DFT results

According to r²SCAN, Ti3Ru (space group Immm) (remark: without LO-TO splitting) has a highest phonon wavenumber at q = 0 (without LO–TO splitting) of 283 cm-1.
According to GGA-PBEsol, tetragonal Ga₃B₂Bi₅ (space group I4̄m2) (remark: without LO-TO splitting) has a highest phonon wavenumber at q = 0 (without LO–TO splitting) of 457 cm-1.
According to r2SCAN+D3(BJ), In3GaSe2S2 (space group R3m) (at 6 GPa) (remark: without LO-TO splitting) has a highest phonon wavenumber at q = 0 (without LO–TO splitting) of 321 cm-1.
According to PET-OMAD-S (machine-learned potential), tetragonal LaAgGa₆ (space group P4/mmm) (remark: without LO-TO splitting) has a highest phonon wavenumber at q = 0 (without LO–TO splitting) of 244 cm-1.
According to r2SCAN+D3(BJ), orthorhombic elemental sulfur (space group Cmme) (pressure: 0.5 GPa) (remark: without LO-TO splitting) has a highest phonon wavenumber at q = 0 (without LO–TO splitting) of 751 cm-1. Measurements on S (Fddd) at ambient pressure find a highest zone-centre phonon of 477 cm⁻¹ (the highest of the modes with A_g symmetry, below 20 K, by vibrational spectroscopy).
According to SOGGA, monoclinic Sn₄SiGe₃ (space group Cm) (uniaxial strain ε = +1% along [001]) (remark: without LO-TO splitting) has a highest phonon wavenumber at q = 0 (without LO–TO splitting) of 355 cm-1.
According to HISS, rhombohedral Sr₂Au₃Pb (space group R3̄m) (using the Sr₂Au₃Ge cell parameters) (remark: without LO-TO splitting) has a highest phonon wavenumber at q = 0 (without LO–TO splitting) of 173 cm-1.
At the LDA level, MgY3O (space group Pm-3m) (remark: without LO-TO splitting) shows a highest phonon wavenumber at q = 0 (without LO–TO splitting) of 391 cm-1.